DFT results

formula  space group  system  functional  remark  result  experimental value
trigonal Sn3Br4I2  No. 164  +2% biaxial strain in the (0001) plane  r2SCAN+rVV10  -  (0001) out-of-plane strain -2.587 %  -
tetragonal Fe2NiPd  No. 123  -  SCAN+rVV10  -  average DOS within approximately ±0.2 eV of the Fermi level 0.592 states/eV per atom; spin polarization near E_F -53.37 %; maximum spin magnetic moment on a single atom 3.039 Bohr magnetons  -
monoclinic C10H4Br2N4S4  No. 14  -  DD-RSH-CAM  -  theoretical smallest valence-to-conduction band gap at the same k-point 2.826 eV  -
hexagonal ScAlSb2  No. 186  -  r2SCAN+D3(BJ)  -  crystallographic density D_x 4.721 g/cm3; average nearest-neighbor distance ⟨d_NN⟩ 2.677 Å; a-axis lattice constant 4.229 Å; c 14.33 Å; average nearest-neighbor distance at the 3-coordinate Sc site 2.851 Å  -
cubic TaPd7  No. 225  -  EAM (force field)  -  polycrystalline longitudinal sound velocity 4.110 km/s; transverse elastic wave velocity in the polycrystal 1.623 km/s; θ_D from the mean sound velocity 221.1 K  -
rhombohedral Zn3N2  No. 167  -  WC  -  average DOS within approximately ±0.2 eV of the Fermi level 0.050 states/eV per atom  -
trigonal Hg5ZnS2Te4  No. 156  +2% uniaxial strain along [1-100]  DFT-PBEsol  -  theoretical E_g 0.00 eV  -
monoclinic Al2Si2O7  No. 14  -  hybrid DFT (HSE06)  -  theoretical E_g 7.09 eV  -
monoclinic FeCo3Pt  No. 11  +1.5% biaxial strain in the (001) plane, other dimensions held  DFT (r2SCAN)  -  average DOS within approximately ±0.2 eV of the Fermi level 0.734 states/eV per atom; spin polarization near E_F -58.27 %; maximum spin magnetic moment on a single atom 3.028 Bohr magnetons  -
orthorhombic Sc4CoGa3  No. 25  -  BEEF-vdW  -  average DOS within approximately ±0.2 eV of the Fermi level 0.805 states/eV per atom  -
rhombohedral CdGaSbSe  No. 160  -  rSCAN  -  conduction-band effective mass 0.05 mₑ  -
CaCoRh4P2  Immm  -  PET-OMat-S (machine-learned potential)  without LO-TO splitting  highest optical phonon frequency at Γ 401 1/cm  -
monoclinic Br  No. 12  at 6 GPa  HSE06+D3(BJ)  -  theoretical smallest valence-to-conduction band gap at the same k-point 0.794 eV  -
rhombohedral ordered Zn0.75Hg0.25S0.5Se0.5  No. 160  -  DFT-PBEsol  -  theoretical E_g 0.64 eV  -
monoclinic ordered GeSe0.25Te0.75  No. 6  at 2 GPa  B1WC  doubtful: the step to a band edge, which was taken from another method's bands, may not hold here  theoretical E_g 0.78 eV  -
ThSi2-type YSi2  No. 141  -  DFT (LDA)  -  formation energy per atom -0.64 eV atom⁻¹  -
monoclinic MgIn2Se2Te2  No. 5  -3.6% biaxial strain in the (001) plane, other dimensions held  DFT (r2SCAN)  -  conduction-band effective mass 0.19 mₑ  -
tetragonal Pb2RuTaO6  No. 123  -  DFT (LDA)  -  net magnetic moment μ 0.03 μB/atom  -
α-WO3  No. 129  +4.5% shear strain between [100] and [001]  MACE-MPA-0 (machine-learned potential)  -  elastic strain energy 5.577 meV per atom; shear component of the stress tensor 2.732 GPa  -
Tl2ZnF4  I4/mmm  -  hybrid DFT (HSE06)  -  lowest photon energy hν with α ≥ 10 μm⁻¹ 5.039 eV; R(589 nm) 7.803 %; refractive index n (λ = 589 nm) 1.775; optical constant k at λ = 589 nm 0.000; refractive index n (λ = 193 nm) 1.902; optical constant k at λ = 193 nm 1.044  -
CaCrO3  Pm-3m  -  DFT (r2SCAN)  not the ground state  formation energy per atom -2.62 eV atom⁻¹  -
orthorhombic CuAu5In2  No. 25  +2% biaxial strain in the (010) plane  DFT (r2SCAN)  -  elastic strain energy 3.620 meV per atom; mean biaxial stress (tension positive) 1.284 GPa  -
K5AuP2  R-3m  -  DFT-PBEsol  -  volume per atom 29.4 Å^3/atom  K5AuP2 (P63/mmc): volume 32.18 Å³/atom (diffraction)
tetragonal Y2CoPt3Si4  No. 115  -  SevenNet-0 (machine-learned potential)  -  wavenumber of the lowest-lying optical phonon at the Brillouin zone centre (negative if imaginary) 53.13 1/cm  -
triclinic ZnCu2Al2S6  No. 1  -  PET-OMat-S (machine-learned potential)  -  formation energy per atom -0.66 eV atom⁻¹  -
L12 Fe3Pt  Pm-3m  +0.5% biaxial strain in the (111) plane  DFT (r2SCAN)  doubtful  elastic strain energy -2.308 meV per atom  -
monoclinic HfTaTi2O8  No. 12  +3% biaxial strain in the (001) plane  DFT-PBEsol  -  average DOS within approximately ±0.4 eV of the Fermi level 0.497 states/eV per atom; spin polarization near E_F 49.75 %; maximum spin magnetic moment on a single atom 0.375 Bohr magnetons; elastic strain energy 18.84 meV per atom; mean biaxial stress (tension positive) 9.163 GPa  -
trigonal TeSbCl  No. 156  -  HSE06+D3  -  volume per atom 31.6 Å^3/atom  -
Lu2Co2O3Se2  I4/mmm  -  PET-OMat-S (machine-learned potential)  not the ground state  wavenumber of the lowest-lying optical phonon at the Brillouin zone centre (negative if imaginary) 16.88 1/cm  -
KCo2S2  I4/mmm  -  DFT (LDA)  doubtful: the result may owe much to the strain of another method's geometry  maximum spin magnetic moment on a single atom 1.876 Bohr magnetons  -
orthorhombic Mg2PbSe2Te  No. 36  on the lattice of Mg2CdSe2Te  hybrid DFT (HSE06)  -  theoretical smallest valence-to-conduction band gap at the same k-point 2.684 eV; directionally averaged hole effective mass (harmonic mean) 0.762 mₑ  -
orthorhombic Al3As2Sb  No. 71  -  MACE-MPA-0 (machine-learned potential)  -  bulk modulus B_0 69 GPa  -